crystal  symmetry  case  functional  atomic volume [A^3/atom]  experimental value
TiMoSiO4(PO4)2  P-1  -  r2SCAN+U+rVV10  13.4  -
orthorhombic MoTa2Si6  C222, #21  -  r2SCAN+rVV10  14.0  -
manganosite (manganous oxide)  -  -  HSE06  10.8  volume 10.98 Å³/atom (diffraction)
MgTi6TaN8  Fm-3m  -  revTPSS  9.7  -
monoclinic Ru3V  P2_1/m, #11  -  r²SCAN  13.5  -
tetragonal InMg2CuTe4  I-42m, #121  -  r²SCAN  32.1  -
γ′-divanadium pentoxide  Pnma, #62  -  r2SCAN+rVV10  13.1  V2O5 (Pmmn): volume 12.80 Å³/atom (292 K, diffraction)
orthorhombic ZrCaCs2O4  Pbcm, #57  no spin  r2SCAN+rVV10  17.4  -
tetragonal Rh2HoP2  P4/nmm, #129  -  r²SCAN  15.8  -
hexagonal PtNi3Mg2  P6_3/mmc, #194  -  r²SCAN  13.8  -
hexagonal Zn15Mo  P-6m2, #187  -  r2SCAN+rVV10  14.0  -
cubic AlNiCoTi  F-43m, #216  -  r²SCAN  12.6  -
trigonal Zr29Si8C8N30  P-3m1, #164  -  r²SCAN  11.7  -
PbAs2O6  P-31m  -  r²SCAN  12.7  -
trigonal Rh11Ti  P-3m1, #164  -  r²SCAN  13.8  -
tetragonal Sc4AsS4  I4/m, #87  -  r2SCAN+rVV10  20.0  -
ZnSc2Ga2O7  P63mc  -  r²SCAN  11.2  -
rhombohedral Ac2BaO4  R-3m, #166  -  r2SCAN+rVV10  19.1  -
Ir4BeB3  I4/mcm  -  PBEsol  10.5  -
tetragonal Ta3Se  P4/ncc, #130  -  r2SCAN+rVV10  19.2  -
rhombohedral Cr2NaTe4  R-3m, #166  -  r2SCAN+rVV10  25.9  -
orthorhombic CaGe  Cmcm, #63  -  r²SCAN  24.6  -
HgVO3  P1  -  r2SCAN+rVV10  14.0  -
monoclinic MoCu16Y7O32  C2, #5  -  r2SCAN+U  10.7  -
tetragonal lithium metaborate  -  -  r²SCAN  7.1  LiBO2 (P21/c): volume 9.26 Å³/atom (diffraction)
orthorhombic GaZr3O  Cmcm, #63  -  r²SCAN  16.9  -
Ti2TaO2N  P3121  -  r²SCAN  10.6  -
tetragonal CoCaSi  P4/nmm, #129  -  r²SCAN  18.2  -
triclinic Sn5Bi2O13  P-1, #2  -  r2SCAN+rVV10  13.9  -
PdSeS  P21/c  -  r2SCAN+rVV10  20.5  -
IrAlSi  Pbca  -  r²SCAN  14.9  -
hexagonal AlSrSbO  P6_3mc, #186  -  r2SCAN+rVV10  23.3  -